Q: What does PBEsol give for As2VY in P4/mmm (-3% (001) biaxial strain)?
A: The average DOS within approximately ±0.4 eV of the Fermi level is 0.707 states/eV per atom, the maximum site-projected spin moment is 1.830 μ_B, the strain energy is 30.79 meV/atom and the average in-plane normal stress (+ tensile, − compressive) is -8.752 GPa.

Q: What does PBE give for InO7ScSi2 in C2?
A: The enthalpy of formation is -2.68 eV per atom.

Task: estimate the r²SCAN+SOC result for AsCs3 in Fm-3m (external pressure of 2 GPa).
Answer: ν_VRH 0.364

Task: estimate the GW (G0W0 from PBE) result for hexagonal LiO in P63/mmc.
Answer: calculated E_g^dir 5.326 eV
Experimentally, LiO (P63/mmc) has an optical gap of 3.0 eV (powder, 295 K, UV/Vis diffuse reflectance).

Q: What does HSE06 give for Pb2HfZrO6 in I4mm (at 5 GPa)?
A: The calculated E_g^dir is 3.675 eV.

Q: What does PBE+D3(BJ) give for ordered SnS1.5Se0.5 in Pmc2_1 (uniaxial ε_[010] = +2.4%, ε_⊥ = 0)?
A: The calculated energy gap is 0.63 eV.

Q: What does PET-OMat-S (machine-learned potential) give for a free-standing 2D crystal of MoSSe (both in-plane lattice constants changed by -1.5%)?
A: The strain energy is 6.027 meV/atom and the mean normal membrane stress (tension positive) is -2.135 N/m.

Q: What does MACE-MPA-0+D3(BJ) (machine-learned potential) give for ordered Ba0.5Ca0.5HfO3 in P4/mmm?
A: The lowest ω_opt(Γ) (< 0 if imaginary) is -133.5 cm-1.

Task: estimate the LDA result for SnSi3 in P-4m2 (-1.5% biaxial strain in the (001) plane).
Answer: lowest ω_opt(Γ) (< 0 if imaginary) 86.81 cm-1

Q: What does PBE give for CuAu-ordered In0.5Ga0.5P?
A: The calculated energy gap is 0.76 eV.
Measurements on In0.5Ga0.5P (alloy, F-43m) find a band gap of 1.98 eV.

Task: estimate the WC result for Bi2GeSe2Te2 in Imm2.
Answer: enthalpy of formation -0.13 eV per atom

Q: What does PBE give for Cd2PbS3 in Cc (Cc configuration)?
A: The arithmetic mean of the Voigt and Reuss shear moduli is 7.15 GPa, the VRH Young's modulus is 20.24 GPa, the highest Gamma-point phonon wavenumber of the calculated cell is 267.2 cm-1, the ΔE relative to the Imm2 configuration is -1.634 meV/atom, the ν_VRH is 0.415 and the aggregate compressional wave velocity V_P is 3.149 km/s.

Task: estimate the SevenNet-l3i5 (machine-learned potential) result for ordered HgSe0.75Te0.25 in P3m1.
Answer: single-crystal elastic constant C44 9.59 GPa, ν_VRH 0.374, aggregate compressional wave velocity V_P 2.667 km/s, isotropic aggregate V_S 1.195 km/s and Debye temperature derived from elastic moduli 125.8 K

Task: estimate the PBEsol result for ordered Sn0.5Ge0.5 in R-3m.
Answer: average DOS within approximately ±0.2 eV of the Fermi level 0.181 states/eV per atom and average band velocity magnitude at E_F 5.179 10⁵ m/s

Task: estimate the revTPSS result for a free-standing 2D crystal of ordered Sc2Se1.5Te1.5 (remark: doubtful).
Answer: electron effective mass 0.52 m₀

Task: estimate the PBEsol result for tetragonal gamma-AlLiO2 (+0.8% (001) biaxial strain).
Answer: electron effective mass 0.47 m₀

Task: estimate the GW (G0W0 from PBE) result for HfPtS4 in P2/m (+2% uniaxial strain along [100]) (remark: doubtful: the step to a band edge, which was taken from another method's bands, may not hold here).
Answer: calculated E_g^dir 1.695 eV

Q: What does LAK give for AlGaO3 in Pm-3m?
A: The average DOS within approximately ±0.2 eV of the Fermi level is 0.379 states/eV per atom.

Q: What does r²SCAN give for HfRh3 in Pm-3m (external pressure of 4 GPa)?
A: The lattice parameter a is 3.892 angstrom, the density is 13.72 g/cm3, the mean nearest-neighbour distance is 2.752 angstrom, the minimum first-shell coordination distance d_min of Hf is 2.752 angstrom, the maximum first-shell Hf–neighbour separation r_max is 2.752 angstrom and the change in cell volume is -1.578 %.
As measured, HfRh3 (Cu3Au type, Pm-3m) at ambient pressure has a = 3.911 Å.

Task: estimate the rVV10 result for MoReTe4 in P-6m2 (external pressure of 1 GPa).
Answer: net magnetic moment μ 0.09 Bohr magnetons per atom

Task: estimate the PBEsol result for Co in Fm-3m (spins ferromagnetic).
Answer: spin polarisation in the vicinity of the Fermi level -68.47 % and maximum site-projected spin moment 1.734 μ_B
Experimentally, Co (cubic close-packed (fcc), nanocrystalline, Fm-3m) has an ordered moment of 1.8 μB (film, 21.6 nm, for Co, 300 K, SQUID magnetometry).

Q: What does PBEsol give for ordered Hf0.5Zr0.5O2 in P2_1/m ((001) biaxial strain, ε_∥ = +2%, ε_⊥ = 0)?
A: The electron effective mass is 0.85 m₀.

Q: What does r²SCAN give for Ag3Bi2SbSe6 in P-3m1 ([1-100]–[0001] shear strain: +3.6%)?
A: The strain energy is 2.103 meV/atom and the shear stress is 0.775 GPa.

Task: estimate the MACE-MPA-0 (machine-learned potential) result for I6In4Pb in Pbam.
Answer: enthalpy of formation -0.66 eV per atom

Q: What does vdW-DF-cx give for Cl3HgK in Pm-3m?
A: The incompressibility is 44 GPa.

Task: estimate the SevenNet-l3i5 (machine-learned potential) result for Cu2GeSe3 in Cc.
Answer: volume 22.3 Å^3/atom
In the lab, Cu2GeSe3 (Cc) shows a volume of 21.48 Å³/atom (293 K, diffraction).

Task: estimate the RPBE result for fluorite-type CoSi2 in Fm-3m.
Answer: average DOS within approximately ±0.2 eV of the Fermi level 0.361 states/eV per atom and average band velocity magnitude at E_F 7.190 10⁵ m/s

Q: What does rigid-ion Morse (force field) give for SrAl2TiO6 in P4/mmm?
A: The single-crystal elastic constant C11 is 207.1 GPa, the single-crystal elastic constant C12 is 224.2 GPa, the single-crystal elastic constant C13 is 131.5 GPa, the single-crystal elastic constant C33 is 314.6 GPa and the single-crystal elastic constant C44 is 36.43 GPa.

Q: What does PBE give for Pb6SSe2Te3 in C2 (+2.4% (100) biaxial strain)?
A: The maximum first-shell Pb–neighbour separation r_max is 3.571 angstrom and the strain perpendicular to the (100) plane is -1.951 %.

Q: What does r²SCAN+rVV10 give for Hf2N2S in P63/mmc (-4.5% biaxial strain in the (0001) plane, other dimensions held)?
A: The directionally averaged hole effective mass (harmonic mean) is 0.425 m₀.

Task: estimate the PBE result for Co3Fe5 in Cmmm (+0.75% (001) biaxial strain).
Answer: average DOS within approximately ±0.2 eV of the Fermi level 0.715 states/eV per atom, spin polarisation in the vicinity of the Fermi level -51.29 %, maximum site-projected spin moment 2.636 μ_B, strain energy 1.237 meV/atom and average in-plane normal stress (+ tensile, − compressive) 2.505 GPa

Task: estimate the r²SCAN+D3(BJ) result for GaP.
Answer: volume 20.0 Å^3/atom
Experimentally, it has a volume of 20.24 Å³/atom (diffraction).